formula; symmetry; system; experiment; theory; remark; result
S8ScZr4; R-3m; -; -; r2SCAN meta-GGA; -; formation energy -1.9 eV/atom
AsRb; P2_12_12_1; -; -; HSE06 hybrid DFT; -; theoretical bandgap 1.3 eV
CuO3Ta; C2/m; -; -; Boltzmann equation in r2SCAN+U; -; "κC/(κP + κC) at T = 300 K (r2SCAN+U phonon BTE) 10.00 %; ratio of maximum to minimum directional lattice thermal conductivity at 300 K from the Boltzmann transport equation with r2SCAN+U 2.82; lattice thermal conductivity along the least conductive direction at 300 K (BTE, r2SCAN+U) 1.81 W/m·K; average phonon linewidth-to-frequency ratio at 300 K from the Boltzmann transport equation with r2SCAN+U 2.90 %; average κ_lat (r2SCAN+U, 300 K) 3.10 W/m·K"
BiLuSe2; R-3m; -; -; r2SCAN+rVV10; -; total magnetic moment per atom 0.0 μB per atom
(0001)-oriented DyO6SbTi surface; P312; -; -; r2SCAN meta-GGA; -; specific surface energy 1.3 J/m^2
(211)-oriented Co3Ge2Mn surface; Pmma; -; -; r2SCAN meta-GGA; -; workfunction 4.5 eV
AsNiO3; P1; -; -; r2SCAN, from the elastic constants; -; "compressional wave speed in the polycrystal 5.70 km/s; vt (polycrystal) 3.09 km/s; Debye temperature (TD) derived from the elastic tensor 443 K"
Ca2B6O11; P21/c; -; -; HSE06 hybrid DFT; -; theoretical bandgap 7.5 eV
perovskite LuGaO3; Pnma; (012) surface; -; r2SCAN meta-GGA; -; specific surface energy 1.6 J/m^2
Sr3CaSn4O12; Pm; -; -; r2SCAN with the gap of HSE06, with independent particles; -; "k (film, λ = 248 nm) 0.26; film refractive index at 248 nm 2.17"
GeNi5; Cmmm; -; -; r2SCAN meta-GGA; -; average volume per atom 11 Å3/atom
Ba2O7SrTi2; I4/mmm; -; -; HSE06 hybrid DFT; -; total magnetic moment per atom 0.0 μB per atom
Cu2CdSiSe3S; Cm; temperature: 300; -; HSE06 hybrid DFT; -; "κL along the highest-κL direction (BTE, HSE06, 300 K) 3.43 W/m·K; average isotopically pure lattice thermal conductivity at 300 K (BTE, HSE06) 3.30 W/m·K; fraction of the scattering of heat-carrying phonons arising from four-phonon (4ph) processes in an HSE06 Boltzmann transport calculation at 300 K 14.2 %; Λ at κ_cum/κL = 0.5 (HSE06 phonon BTE, 300 K) 141.1 nm; BTE-calculated a-axis lattice thermal conductivity κL at T = 300 K at the HSE06 level 3.42 W/m·K; lattice thermal conductivity κb at 300 K from HSE06 BTE calculations 3.40 W/m·K"
CuCd2InS4; I-42m; -; -; Boltzmann equation in the hybrid HSE06; -; "wave-like tunneling fraction of κL at 300 K from the Boltzmann transport equation with HSE06 1.86 %; lattice thermal conductivity anisotropy ratio κ_max/κ_min at 300 K (BTE, HSE06) 1.09; lattice thermal conductivity along the least conductive direction at 300 K (BTE, HSE06) 7.63 W/m·K; phonon ⟨Γ/ω⟩ at 300 K (HSE06, BTE) 2.16 %; directionally averaged HSE06 κL at 300 K 7.9 W/m·K"
Rb4BaOF4; I4/m; -; -; r2SCAN meta-GGA; -; "calculated density 2.95 g/cc; energy of cohesion 3.81 eV/atom"
C14 Fe2Sc; P6_3/mmc; -; -; r2SCAN meta-GGA; -; formation energy -0.1 eV/atom
rhombohedral perovskite AlLaO3; -; -; thermal conductivity 9 W/(m K) (295 K); Boltzmann equation in r2SCAN; -; "coherence fraction κC/(κP + κC) at 300 K from r2SCAN BTE calculations 7.79 %; ratio of largest to smallest principal lattice thermal conductivity at 300 K from the phonon Boltzmann equation at the r²SCAN level 1.25; smallest eigenvalue of the κL tensor at 300 K (r2SCAN-BTE) 9.01 W/m·K; mean phonon Γ/ω (r2SCAN, 300 K) 2.1 %; mean κ_lat at T = 300 K obtained by solving the phonon Boltzmann equation with r2SCAN force constants 9.76 W/m·K"
alpha-Al2O3; -; -; -; r2SCAN meta-GGA; -; "wavenumber of the softest optical phonon 306 1/cm; width of the negative-permittivity region between 770 and 1250 cm⁻¹ 107.2 1/cm"
BeTe2Zn; I-42d; -; -; an optimally tuned hybrid (PBE-based); -; "tuned short-range Fock exchange fraction α 34.7 %; ⟨r²⟩ − ⟨r⟩² of the Wannier function used for tuning 3.43 Å²"
chalcopyrite CdP2Sn; I-42d; temperature: 300; thermal conductivity 14 W/(m K) (chalcopyrite, 300 K); Boltzmann equation in the hybrid HSE06; -; "directionally averaged HSE06 κL at 300 K 19.7 W/m·K; lattice thermal conductivity along the least conductive direction at 300 K (BTE, HSE06) 19.34 W/m·K; lattice thermal conductivity anisotropy ratio κ_max/κ_min at 300 K (BTE, HSE06) 1.06; mean relative phonon linewidth at 300 K (HSE06) 0.5 %; wave-like tunneling fraction of κL at 300 K from the Boltzmann transport equation with HSE06 0.64 %"
(10-11)-oriented CoFe4Nd surface; P-6m2; -; -; r2SCAN meta-GGA; -; specific surface energy 2.0 J/m^2
C2NbZr; R-3m; -; -; r2SCAN meta-GGA; -; "relative spread of the superconducting gap over the Fermi surface (r2SCAN, with any SOC correction) 32 %; clean-limit λL (r2SCAN, SOC-corrected where applicable) 44 nm; ξ_clean (r²SCAN, incl. spin-orbit coupling correction, if any) 88 nm; r2SCAN λ⟨ω²⟩ with spin-orbit correction where applied 1287 meV²; logarithmic average phonon frequency ω_log in r2SCAN, including any spin-orbit correction 32.3 meV"
GeLaSi; Imma; -; -; r2SCAN meta-GGA; -; "modulus of elasticity in shear 25 GPa; Young's modulus (Y) 67 GPa"
(310)-oriented C4TaTi4 surface; I4/m; -; -; r2SCAN meta-GGA; -; specific surface energy 2.1 J/m^2
AsBe2P3Pb2; C2; -; -; r2SCAN+rVV10; -; formation energy -0.1 eV/atom
Zn5OSe4; I-4m2; -; -; Boltzmann equation in r2SCAN; -; "coherence fraction κC/(κP + κC) at 300 K from r2SCAN BTE calculations 3.61 %; r2SCAN anisotropy ratio (max/min) of the lattice thermal conductivity κL at 300 K 1.52; lattice thermal conductivity along the least conductive direction at 300 K (r2SCAN) 4.46 W/m·K; mean phonon Γ/ω (r2SCAN, 300 K) 2.5 %; mean κ_lat at T = 300 K obtained by solving the phonon Boltzmann equation with r2SCAN force constants 6.00 W/m·K"
MoO6Sc2; P321; -; -; G0W0 with the Bethe-Salpeter equation (from r2SCAN); estimated for the indirect exciton, with the direct one at 3.25 eV; theoretical G0W0+BSE optical gap 3.13 eV
INaNiO6; P312; -; -; r2SCAN's bands fitted to HSE06's (with spin-orbit coupling); -; band gap used in the calculation (HSE06 with spin-orbit coupling) 3.18 eV
chalcopyrite As2CdSi; I-42d; temperature: 300; -; Boltzmann equation in PET-MAD, on a structure that the potential relaxed and DFT didn't; -; "average κL at 300 K (MLIP, BTE) 8.63 W/m·K; lattice thermal conductivity along the most conductive direction at 300 K from the Boltzmann transport equation with a machine-learned potential 8.83 W/m·K; κL along the lowest-κ direction at 300 K (MLIP, BTE) 8.24 W/m·K; ratio of maximum to minimum directional lattice thermal conductivity at 300 K from the Boltzmann transport equation with a machine learning interatomic potential 1.07; mean lattice contribution to the thermal conductivity at 300 K with all elements monoisotopic (Boltzmann equation, machine-learnt potential) 8.76 W/m·K; MLIP-predicted mean relative line width of the phonon modes at 300 K from the Peierls-Boltzmann equation 0.91 %"
V5C2; P-1; -; -; linear response in PBEsol; -; dimensionless e-ph coupling constant 0.37
face-centered cubic Y; -; -; Y (phase not stated): band gap 0 eV (metallic, no gap); r2SCAN meta-GGA; -; theoretical bandgap 0.0 eV
wurtzite BeO; P63mc; -; -; a thermal average over PBEsol's bands (fitted to HSE06's, with spin-orbit coupling); -; valence-band conductivity effective mass based on HSE06 bands 1.693 m₀